Computed values

Within GFN1-xTB (tight binding), Cu (Fm-3m) (at 1.5 GPa) is found to have a volume per atom of 13.7 Å^3/atom. As measured, Cu (Fm-3m) at ambient pressure has a volume of 11.49 Å³/atom (180 K, diffraction).
NaBiF2Br2 (P4mm) was studied in SevenNet-l3i5 (machine-learned potential), where its volume per atom equals 19.8 Å^3/atom.
Within PET-OMAD-S+D3(BJ) (machine-learned potential), ordered AlSe₀.₅S₀.₅ (#160) (R3m ordering, 17% unlike pairs) is found to have a volume per atom of 21.8 Å^3/atom.
Within SevenNet-0 (machine-learned potential), Nb₂SC (#44) is found to have a volume per atom of 14.2 Å^3/atom.
Within PBE, PbTiO₃ (#38) is found to have a volume per atom of 13.1 Å^3/atom. As measured, PbTiO3 (P4mm) has a volume of 12.66 Å³/atom (90 K, diffraction).
Within PBE, ZrFe₄Sb₂ (#136) is found to have a volume per atom of 16.0 Å^3/atom.
BaPbZr₂O₆ (#25) (uniaxial strain ε = -0.8% along [001]) was studied in MACE-MPA-0 (machine-learned potential), where its volume per atom equals 15.3 Å^3/atom.
Ag₂CuAl (#156) was studied in RPBE, where its volume per atom equals 16.4 Å^3/atom.
Within PBE+U, V3Cu3O8 (R-3m) is found to have a volume per atom of 10.9 Å^3/atom.
Within PBE, NaLiNbSe₂ (#156) is found to have a volume per atom of 22.3 Å^3/atom.
Ba₂SnTiO₆ (#123) (-2% biaxial strain parallel to (001)) was studied in rigid-ion Morse (force field), where its volume per atom equals 13.2 Å^3/atom.
Al₄P₂AsSb (#8) was studied in GFN1-xTB (tight binding), where its volume per atom equals 22.2 Å^3/atom.
Ge (under 2.5 GPa pressure) was studied in LDA, where its volume per atom equals 21.2 Å^3/atom. In the lab, Ge (Fd-3m) at ambient pressure shows a volume of 22.64 Å³/atom (298 K, diffraction).
HfSe₂ (#137) was studied in PET-OMAD-S (machine-learned potential), where its volume per atom equals 23.1 Å^3/atom.
Within r2SCAN, ordered Sn₀.₅Ge₀.₅ (#160) is found to have a volume per atom of 29.0 Å^3/atom.
V₂WNb₂C₅ (#166) (+1% biaxial strain parallel to (0001)) was studied in PET-OMAD-S (machine-learned potential), where its volume per atom equals 10.1 Å^3/atom.
PdIrSi (P-62m) was studied in PET-OMat-S (machine-learned potential), where its volume per atom equals 14.5 Å^3/atom.
SrRh₂ (#227) was studied in r2SCAN, where its volume per atom equals 19.0 Å^3/atom.
InSn (#221) was studied in r2SCAN, where its volume per atom equals 27.0 Å^3/atom.
Within SevenNet-l3i5 (machine-learned potential), CO2 (P6422) is found to have a volume per atom of 8.4 Å^3/atom. Measurements on CO2 (Pa-3) find a volume of 14.82 Å³/atom (150 K, diffraction).
GeH (#131) was studied in LDA, where its volume per atom equals 11.4 Å^3/atom.
Within PBEsol, Ba₂TaRuO₆ (#123) (uniaxial strain ε = -1% along [100]) is found to have a volume per atom of 13.1 Å^3/atom.
Within PBEsol, PtNiAl₂ (#31) (-1% biaxial strain parallel to (100)) is found to have a volume per atom of 13.4 Å^3/atom.
ordered Ge₀.₁₂₅Si₀.₈₇₅ (#25) was studied in GFN1-xTB (tight binding), where its volume per atom equals 22.3 Å^3/atom.
Co2PtPd (Pmmm) was studied in PBEsol, where its volume per atom equals 12.9 Å^3/atom.
Within MACE-MPA-0 (machine-learned potential), NaBiTi₂O₆ (#146) is found to have a volume per atom of 12.1 Å^3/atom.
Within PET-MAD-S 1.6 (machine-learned potential), rhombohedral Sb is found to have a volume per atom of 31.7 Å^3/atom. When it is measured, the volume is 30.21 Å³/atom (299 K, diffraction).
La2TiO5 (Pnma) (+1% biaxial strain in the (010) plane) was studied in SevenNet-0 (machine-learned potential), where its volume per atom equals 15.9 Å^3/atom. When unstrained La2TiO5 (Pnma) is measured, the volume is 15.32 Å³/atom (diffraction).
Within PBEsol, Fe₂Pt₃Co₃ (#99) (+0.8% biaxial strain parallel to (001)) is found to have a volume per atom of 12.6 Å^3/atom.
Within PET-OMat-S (machine-learned potential), Sn2GeSiN4 (Pmc21) is found to have a volume per atom of 13.7 Å^3/atom.
HgSe (#154) was studied in LDA (remark: doubtful: it relaxed to a cell whose proportions differ from the given one's by over 8%), where its volume per atom equals 22.8 Å^3/atom. As measured, HgSe (F-43m) has a volume of 28.15 Å³/atom (diffraction).
ordered Ge₀.₅Si₀.₅O₂ (#20) (+1% biaxial strain parallel to (001)) was studied in PBEsol, where its volume per atom equals 14.8 Å^3/atom.